First-principles data

With r²SCAN+D3(BJ), we obtain for a two-dimensional (2D) nanosheet of rhombohedral bismuth selenide (R-3m, no. 166) (1 monolayer) a formation energy from the elements of -0.38 eV/atom.

Experimentally, W0.5Mo0.5S2 (alloy, P63/mmc) has a band gap of 2.2 eV (1 layer, 300 K, scanning tunnelling spectroscopy). Calculations on a two-dimensional (2D) nanosheet of ordered W0.5Mo0.5S2 (C2/m, no. 12) (4-layer) with DFT-LDA yield a calculated bandgap energy of 0.91 eV.

Calculations on the (110) surface of NaH (Fm-3m) (11.9 Å film) with HSE yield an E_vac − E_VBM of 4.81 eV.

Calculations on HfGeTe4(1 1 0) surface (Cmc21, no. 36) (7.7 Å thick layer) with GGA-PBE yield an E_vac − E_VBM of 4.77 eV.

Calculations on Sn_Bi in Th5Bi3 (P63/mcm, no. 193) (x_Sn = 16.7%) with DFT-LDA yield a D(E) averaged from about 0.4 eV below to about 0.4 eV above E_F of 1.204 states/eV per atom.

Calculations on InBP2(11-20) surface (R3m, no. 160) (7.4 Å thick layer) with GGA-PBE yield a γ_surf of 0.08 J/m².

Calculations on ilmenite-type zinc metastannate(0001) surface (R-3, no. 148) (9.4 Å thick layer) with GGA-PBEsol yield a γ_surf of 0.46 J/m².

Calculations on V_Sr[0] in Sr4Bi3 (I-43d, no. 220) (supercell size: 28 atoms) with GGA-PBEsol (remark: doubtful) yield a D(E) averaged from about 0.4 eV below to about 0.4 eV above E_F of 0.662 states/eV per atom.

With revPBE, we obtain for CoNiGeSi (Pmc21, no. 26) (remark: doubtful: it includes the strain energy of another functional's geometry) a formation energy from the elements of -0.27 eV/atom.

In the lab, AlN (P63mc) shows an electron affinity of 1.9 eV. With rSCAN, we obtain for aluminum nitride(0 0 1) surface (Fm-3m, no. 225) (10.1 Å thick layer) an E_vac − E_CBM of 1.17 eV.

Calculations on a neutral Se interstitial in Cd2Zn2S3Se (Pm) (32-atom cell, from the pure elements) with GGA-PBEsol yield an E_f of 1.60 eV.

Calculations on V_Hf[0] in ordered Hf0.5Ti0.5O2 (P-421m, no. 113) (supercell size: 24 atoms) with GGA-PBE yield a total magnetization of the cell of 3.971 μB and a maximum local spin moment of 0.736 μB.

With r²SCAN, we obtain for the (001) surface of MoAlB MAB phase (Cmcm) (4.6 Å film) an avg. NN distance r_NN of 2.136 Å, a slab thickness d between the centres of the outermost atoms of 3.200 Å and a minimum interatomic distance of 1.746 Å.

Calculations on V_Zr[0] in HfZrCN (P4/mmm, no. 123) (supercell size: 32 atoms) with GGA-PBEsol yield a D(E) averaged from about 0.4 eV below to about 0.4 eV above E_F of 0.196 states/eV per atom.

With PET-OMat-S (machine-learned potential), we obtain for V_P[0] (site 1 of 3) in InGaPAs (P1, no. 1) (24-atom simulation cell, with respect to the elemental phases) an E_f of 2.09 eV.

When ZnTe (P63mc) is measured, the optical gap is 3.13 eV (nanostructure, 1.5 nm, (11-20) face, UV-Vis absorption). With DFT-LDA, we obtain for wurtzite zinc telluride(11-20) surface (P63mc, no. 186) (4.4 Å thick layer) a calculated min. direct gap of 2.815 eV.

With GGA-PBE, we obtain for iron diantimonide(0 1 0) surface (Pnnm, no. 58) (16.3 Å thick layer) a magnetization M of 0.40 Bohr magnetons per atom.

With GGA-PBEsol, we obtain for a two-dimensional (2D) nanosheet of copper monotelluride a D(E) averaged from about 0.4 eV below to about 0.4 eV above E_F of 0.331 states/eV per atom.

Calculations on a two-dimensional (2D) nanosheet of ordered GaSe0.5S0.5 with RPBE (remark: doubtful) yield a direction-averaged hole mass m_h (harmonic mean) of 4.149 mₑ.

With DFT-LDA, we obtain for Si2CGe(1 0 0) surface (Pmn21, no. 31) (8.6 Å thick layer) an E_vac − E_CBM of 4.61 eV.

Calculations on a slab cut parallel to the (101) plane of hafnium oxide (approximately 9 Å thick, with Se on the outermost O sites) with PW91 yield an E_vac − E_VBM of 5.86 eV.

Calculations on C_i[0] in CoNi2Si6 (Immm, no. 71) (36-atom simulation cell, with respect to the elemental phases) with r²SCAN (remark: doubtful: it includes the strain energy of another functional's geometry) yield an E_f of 4.25 eV.

With GGA-PBE, we obtain for Ruddlesden–Popper cesium tetrachlorocadmate(1 0 0) surface (I4/mmm, no. 139) (5.4 Å thick layer) an E_vac − E_VBM of 6.11 eV.

Calculations on V_Cl[0] in novgorodovaite (CaCH2O3Cl) (32-atom simulation cell, with respect to the elemental phases) with PBE+D3 (remark: doubtful: it includes the strain energy of another functional's geometry) yield an E_f of 4.10 eV.